Computed values

olivine magnesium orthosilicate
functional: r²SCAN0
volume: 10.1 Å³ per atom
observed: volume 10.34 Å³/atom (diffraction)

SrPb₂Bi [P4/mmm]
functional: r²SCAN+rVV10
energy of formation: -0.48 eV per atom

TaW₅ [Cmmm], copper dissolved at low concentration
functional: DFT (r2SCAN)
heat of solution of Cu: 1.83 eV
heat of solution of Cu at saturation: 1.83 eV
change of volume by one atom of Cu: -4.6 Å³
excess of the heat at saturation over that from the element: 0.00 eV

Sr₁₆Co₇CrNb₈O₄₈ [C2/m]
functional: r²SCAN+U
largest atomic moment: 2.34 μB
magnetisation: 0.04 T
lead of parallel spins over the best other order: 2 meV per magnetic atom

Mg₂HgSe₃ [Cc]
functional: r²SCAN+rVV10
volume: 26.9 Å³ per atom

(1 2 3)-oriented Ni₅Al₆ surface [Immm], without spin polarization
functional: DFT (r2SCAN)
work function: 4.77 eV

Cr₅N₆ [P6₃/mcm], Sᵢ
functional: DFT (r2SCAN)
volume that one added S atom takes up: 18.2 Å³
change of the cell's net moment with one S atom added: 2 μB

Mg2SnGeP4 [I-4], Cu on Sn's site
functional: the study of a defect (r²SCAN, along one configuration coordinate)
width of the defect's emission band at half its height, at 300 K: 0.23 eV
defect's Huang-Rhys factor: 5.5

chalcopyrite-type CuPN₂
functional: first-order quasi-harmonic phonons in HSE06 (with r²SCAN's k-mesh correction)
volume at 300 K with vibrations by HSE06: 9.72 Å³ per atom
share of the positive part of the expansion at 300 K that modes with a negative Grüneisen parameter cancel, by HSE06: 0.00 %
thermal expansion along a at 300 K by HSE06: 13.0 10⁻⁶/K
thermal expansion along b at 300 K by HSE06: 13.0 10⁻⁶/K
thermal expansion along c at 300 K by HSE06: -3.8 10⁻⁶/K
lowest thermal expansion in any direction at 300 K by HSE06: -3.8 10⁻⁶/K

(1 0 1)-oriented Sr₃TiO₅ surface [I4/mcm]
functional: band alignment in G0W0 (on r²SCAN's bands)
remark: about 2.7 eV less on a face of like energy; the crystal distorts in a learned potential
ionisation energy by G0W0 at the most stable face: 6.03 eV
electron affinity by G0W0 at the most stable face: 0.58 eV

(1 1 0)-oriented LiPd₆Pt surface [Fm-3m]
functional: DFT (r2SCAN)
work function: 4.65 eV

Ba₂₄MnMo₇O₄₈ [P1]
functional: DFT (r2SCAN)
calculated band gap: 0.59 eV

MgZnS2 [Pmn21]
functional: r²SCAN+rVV10
bulk modulus: 70 GPa

AuSn₁₁O₂₄ [P2/m]
functional: DFT (r2SCAN)
shear modulus: 87 GPa
Young's modulus: 229 GPa

V16Se15Cl [Fmm2]
functional: DFT (r2SCAN)
largest atomic moment: 2.47 μB
magnetisation: 0.00 T
lead of parallel spins over the best other order: -213 meV per magnetic atom

CsEr₂Ag₃Te₅ [Cmcm], neutral V_Te
functional: r²SCAN+rVV10
remark: 4f moments left out
change of the net moment by a vacancy: 0.00 μB